Computed values

With DFT-PBEsol, we obtain for Ga4BAs4Sb (R3m) a volume of 21.9 Å³/atom.
With DFT-PBEsol, we obtain for monoclinic Ba2BiSbO6 a volume of 15.6 Å³/atom. In experiments on it, the volume is 15.54 Å³/atom (diffraction).
With PET-OMat-S (machine-learned potential), we obtain for Y4Sb3Te (Cmmm) a volume of 29.8 Å³/atom.
With DFT-HSE06, we obtain for ScAuSn (P-62m) a volume of 21.1 Å³/atom. Experimentally, ScAuSn (F-43m) has a volume of 22.04 Å³/atom (diffraction).
With DFT-PBEsol, we obtain for Sr3PbCu2O4F4 (Amm2) a volume of 14.3 Å³/atom.
With DFT-HSE06, we obtain for MgZn2WN4 (I-42m) a volume of 12.4 Å³/atom.
With DFT-PBEsol, we obtain for Rb2PdO2 (Immm) a volume of 17.5 Å³/atom.
Calculations on Mo2Ru5 (R-3m) with DFT-PBEsol yield a volume of 14.0 Å³/atom.
With DFT-PBEsol, we obtain for Ca3SnSe4 (P4/mmm) a volume of 25.7 Å³/atom.
With DFT-r2SCAN, we obtain for Zn4Se5O3 (P-43m) a volume of 16.9 Å³/atom.
Calculations on CaLa3In8 (R3m) with DFT-PBEsol yield a volume of 26.2 Å³/atom.
Calculations on BaSrBi4O8 (Cm) with r²SCAN+D3(BJ) yield a volume of 18.5 Å³/atom.